Crystal	Space group	Method	Remark	Bulk over shear modulus	Longitudinal sound speed [km/s]	Transverse sound speed [km/s]	Mean sound speed [km/s]	Debye temperature [K]	Minimum lattice thermal conductivity [W/(m K)]	experimental value
Zn2Cu4Sc	I4/mmm, No. 139	r2SCAN	metallic, and in good metals electrons carry most of the heat	3.06	4.88	2.33	2.62	327	0.93	-
Pd7MgAs2Te2	I4/mmm, No. 139	r2SCAN	metallic, and in good metals electrons carry most of the heat	2.83	4.30	2.11	2.37	264	0.66	-
silver yttrium molybdate (YAgMo2O8)	P-1, No. 2	r2SCAN	-	2.13	4.67	2.51	2.80	353	0.97	-
SnTiSr2O6	Fm-3m, No. 225	r2SCAN	-	1.66	7.46	4.32	4.79	612	1.7	-
copper disulfide (CuS2)	C2/m, No. 12	r2SCAN	metallic, and in good metals electrons carry most of the heat	2.81	5.29	2.60	2.92	340	0.89	CuS2 (Pa-3): Debye temperature 388 K (calorimetric, low-temperature specific heat)
PbYIO6	P-31c	r2SCAN	-	2.30	4.69	2.46	2.75	329	0.86	-
Mg4Sr5	C2/m, No. 12	r2SCAN	metallic, and in good metals electrons carry most of the heat	2.55	3.27	1.66	1.86	159	0.30	-
Ba5Ge4	C2/m, No. 12	r2SCAN	metallic, and in good metals electrons carry most of the heat	1.61	3.14	1.83	2.03	185	0.35	-
K2U3O20I4	P-1, No. 2	r2SCAN	-	1.44	3.00	1.81	2.00	232	0.56	-
strontium stannate (SrSnO3)	R-3, No. 148	r2SCAN	-	2.49	5.75	2.94	3.30	401	1.1	-
Al2Zn7Sr3	R-3m, No. 166	r2SCAN	metallic, and in good metals electrons carry most of the heat	2.03	4.05	2.21	2.47	268	0.63	-
CuNi2Co	R-3m, No. 166	r2SCAN	metallic, and in good metals electrons carry most of the heat	2.29	5.92	3.11	3.48	469	1.4	-
ordered Hf0.5Ti1.5Fe	P4/mmm, No. 123	r2SCAN	metallic, and in good metals electrons carry most of the heat	1.86	4.86	2.72	3.03	363	0.93	-
GaIrLa	Pnma, No. 62	r2SCAN	metallic, and in good metals electrons carry most of the heat	5.39	3.60	1.39	1.57	170	0.47	-
C16H11NO2	P-1, No. 2	r2SCAN+rVV10	-	2.39	4.41	2.28	2.56	362	1.1	-
InCo5Y12	Immm, No. 71	r2SCAN	metallic, and in good metals electrons carry most of the heat	1.80	4.19	2.37	2.63	269	0.58	-
FeTe	Cmme	r2SCAN+rVV10	-	1.35	2.79	1.70	1.88	191	0.40	-
SnLa12Si6	Im-3, No. 204	r2SCAN	metallic, and in good metals electrons carry most of the heat	4.13	3.16	1.35	1.53	145	0.33	-
Sc4MnAl3	Pmmm	r2SCAN	metallic, and in good metals electrons carry most of the heat	1.70	6.35	3.64	4.05	449	1.1	-
Ni7Ta2	C2/m, No. 12	r2SCAN	metallic, and in good metals electrons carry most of the heat	2.58	5.60	2.83	3.17	415	1.2	-
Pt9Ta2Sc	P4/mmm, No. 123	r2SCAN	metallic, and in good metals electrons carry most of the heat	2.50	4.55	2.32	2.60	310	0.82	-
PdCo4Sc	F-43m, No. 216	r2SCAN	metallic, and in good metals electrons carry most of the heat	2.44	5.61	2.89	3.23	409	1.1	-
AlAu3Cu	Cmcm, No. 63	r2SCAN	metallic, and in good metals electrons carry most of the heat	5.62	3.58	1.36	1.54	183	0.56	-
Al2SrSi2	P-3m1, No. 164	r2SCAN	metallic, and in good metals electrons carry most of the heat	1.42	6.52	3.93	4.35	457	1.0	-